- ZrIr2Pt (space group P4/mmm, No. 123): HSE06 N(E) within ~0.2 eV of EF 0.295 states/eV per atom, mean Fermi speed 8.090 10⁵ m/s
- hexagonal Fe3Ge, uniaxial [0001] strain of -1.2%: r2SCAN N(E) within ~0.2 eV of EF 0.522 states/eV per atom, spin polarization near the Fermi level -24.50 %, largest local spin magnetic moment μ_spin 2.623 Bohr magnetons, energy relative to the unstrained structure 1.571 meV atom⁻¹, uniaxial stress (+ tensile, − compressive) -3.378 GPa; vs measured: unstrained Fe3Ge (hexagonal kagome, Mn3Sn type, P63/mmc): ordered moment 2 μB (for Fe)
- IrRh2CoAl4 (space group R-3m, No. 166): HSEsol N(E) within ~0.2 eV of EF 0.224 states/eV per atom
- Hf5ZrC2P2 (space group Amm2, No. 38), (100) plane strained biaxially by -1.5%: r²SCAN-L N(E) within ~0.2 eV of EF 0.328 states/eV per atom
- Ge (space group R-3m, No. 166): LDA (VWN) N(E) within ~0.2 eV of EF 0.469 states/eV per atom, mean Fermi speed 14.13 10⁵ m/s
- ZnSc2Zr (space group P4/mmm, No. 123): r2SCAN N(E) within ~0.2 eV of EF 0.979 states/eV per atom, mean Fermi speed 2.452 10⁵ m/s
- TaW2Rh (space group Fm-3m): LDA N(E) within ~0.2 eV of EF 1.402 states/eV per atom, mean Fermi speed 2.649 10⁵ m/s
- Al2Ir (space group I41/amd, No. 141), at the lattice parameters of Al2Cu: PBEsol N(E) within ~0.2 eV of EF 0.380 states/eV per atom
- LaAu2Si2 (space group P4/nmm), on the lattice of UAu2Si2: PBEsol+U N(E) within ~0.2 eV of EF 0.284 states/eV per atom
- Heusler MnCo2Si (space group Fm-3m, No. 225), (001) plane strained biaxially by +2.4%: PBEsol+SOC N(E) within ~0.2 eV of EF 0.313 states/eV per atom, largest local spin magnetic moment μ_spin 2.956 Bohr magnetons, highest atom-resolved orbital moment mL in absolute value 0.028 Bohr magnetons; vs measured: unstrained MnCo2Si (L21, Fm-3m): ordered moment 3.6 μB (for Mn)
- Cu4Al3 (space group C2/m, No. 12): HSE06 N(E) within ~0.2 eV of EF 0.207 states/eV per atom
- SnSb (space group R3m, No. 160): optB88-vdW N(E) within ~0.2 eV of EF 0.138 states/eV per atom